Computed values

We ran a learned potential, quasi-harmonic to first order, on a structure that the potential relaxed and DFT didn't on TbLaO3 (P3m1, trigonal) and found that its MLIP-predicted c-axis CTE at 300 K is 17.0 10⁻⁶/K.

Experimentally, FeO2H (Pmn21) has a linear thermal expansion coefficient of 8.67 10⁻⁶/K (300 K, synchrotron X-ray diffraction). We ran a learned potential, quasi-harmonic to first order, on a structure that the potential relaxed and DFT didn't on epsilon-FeO2H and found that its MLIP-predicted c-axis CTE at 300 K is 6.1 10⁻⁶/K.

When Zr5Sn3B (P63/mcm) is calculated with a learned potential, quasi-harmonic to first order, on a structure that the potential relaxed and DFT didn't, the MLIP-predicted c-axis CTE at 300 K is 10.7 10⁻⁶/K.

When Os3Zr5H (P63/mcm, hexagonal) is calculated with a learned potential, quasi-harmonic to first order, on a structure that the potential relaxed and DFT didn't, the MLIP-predicted c-axis CTE at 300 K is 6.4 10⁻⁶/K.

We ran a learned potential, quasi-harmonic to first order, on a structure that the potential relaxed and DFT didn't on Rh3RuAs12 (R-3, rhombohedral) and found that its MLIP-predicted c-axis CTE at 300 K is 6.4 10⁻⁶/K.

We ran a learned potential, quasi-harmonic to first order, on a structure that the potential relaxed and DFT didn't on Ni3Gd2B6 (Cmmm, orthorhombic) and found that its MLIP-predicted c-axis CTE at 300 K is 12.3 10⁻⁶/K.

When YSi (Cmcm, orthorhombic) is calculated with a learned potential, quasi-harmonic to first order, on a structure that the potential relaxed and DFT didn't, the MLIP-predicted c-axis CTE at 300 K is 11.0 10⁻⁶/K.

We ran a learned potential, quasi-harmonic to first order, on a structure that the potential relaxed and DFT didn't on MgIrZn2 (I4/mmm) and found that its MLIP-predicted c-axis CTE at 300 K is 12.6 10⁻⁶/K.

When Sc4Ru7Ge6 (Im-3m) is calculated with PET-OMAD, quasi-harmonic to first order, on a structure that the potential relaxed and DFT didn't, the MLIP-predicted c-axis CTE at 300 K is 9.2 10⁻⁶/K.

We ran a learned potential, quasi-harmonic to first order, on a structure that the potential relaxed and DFT didn't on Pd2Y2H (P4/mmm, tetragonal) and found that its MLIP-predicted c-axis CTE at 300 K is 13.3 10⁻⁶/K.

When NiSi2P3 (Imm2, orthorhombic) is calculated with a learned potential, quasi-harmonic to first order, on a structure that the potential relaxed and DFT didn't, the MLIP-predicted c-axis CTE at 300 K is 4.5 10⁻⁶/K.

When In3Hg4Pd2Pr (I4/mmm, tetragonal) is calculated with a learned potential, quasi-harmonic to first order, on a structure that the potential relaxed and DFT didn't, the MLIP-predicted c-axis CTE at 300 K is 11.4 10⁻⁶/K.

We ran a learned potential, quasi-harmonic to first order, on a structure that the potential relaxed and DFT didn't on NiCa4O6 (R-3c, rhombohedral) and found that its MLIP-predicted c-axis CTE at 300 K is 9.2 10⁻⁶/K.

We ran PET-OMAD, quasi-harmonic to first order, on a structure that the potential relaxed and DFT didn't on Rh2BaSi2 (I4/mmm, tetragonal) and found that its MLIP-predicted c-axis CTE at 300 K is 16.9 10⁻⁶/K.

We ran a learned potential, quasi-harmonic to first order, on a structure that the potential relaxed and DFT didn't on Tb3Ba3B5O15 (P63mc, hexagonal) and found that its MLIP-predicted c-axis CTE at 300 K is 17.3 10⁻⁶/K.

When AlHo2Si2 (P4/mbm, tetragonal) is calculated with a learned potential, quasi-harmonic to first order, on a structure that the potential relaxed and DFT didn't, the MLIP-predicted c-axis CTE at 300 K is 5.3 10⁻⁶/K.

When MoHo2Si2 (P4/mbm, tetragonal) is calculated with a learned potential, quasi-harmonic to first order, on a structure that the potential relaxed and DFT didn't, the MLIP-predicted c-axis CTE at 300 K is 9.7 10⁻⁶/K.

When Pd3La2Ge4 (Cmcm, orthorhombic) is calculated with a learned potential, quasi-harmonic to first order, on a structure that the potential relaxed and DFT didn't, the MLIP-predicted c-axis CTE at 300 K is 12.4 10⁻⁶/K.

We ran a learned potential, quasi-harmonic to first order, on a structure that the potential relaxed and DFT didn't on Hf2Zr3Ir3N (P63/mcm) and found that its MLIP-predicted c-axis CTE at 300 K is 10.8 10⁻⁶/K.

Experiment gives CuSm2O4 (I4/mmm) a linear thermal expansion coefficient of 15.9 10⁻⁶/K (along c, 298 to 1123 K, high-temperature powder XRD). We ran a learned potential, quasi-harmonic to first order, on a structure that the potential relaxed and DFT didn't on T′-CuSm2O4 (I4/mmm, tetragonal) and found that its MLIP-predicted c-axis CTE at 300 K is 15.3 10⁻⁶/K.

We ran a learned potential, quasi-harmonic to first order, on a structure that the potential relaxed and DFT didn't on OsSrB4 (Cmmm, orthorhombic) and found that its MLIP-predicted c-axis CTE at 300 K is 6.2 10⁻⁶/K.

When Ni3LiO4 (Pm-3m, cubic) is calculated with a learned potential, quasi-harmonic to first order, on a structure that the potential relaxed and DFT didn't, the MLIP-predicted c-axis CTE at 300 K is 11.4 10⁻⁶/K.

When YBe4Al4P8 (P-3m1) is calculated with a learned potential, quasi-harmonic to first order, on a structure that the potential relaxed and DFT didn't, the MLIP-predicted c-axis CTE at 300 K is 6.0 10⁻⁶/K.

When Zn2Ir5SiB2 (P4/mbm, tetragonal) is calculated with a learned potential, quasi-harmonic to first order, on a structure that the potential relaxed and DFT didn't, the MLIP-predicted c-axis CTE at 300 K is 8.4 10⁻⁶/K.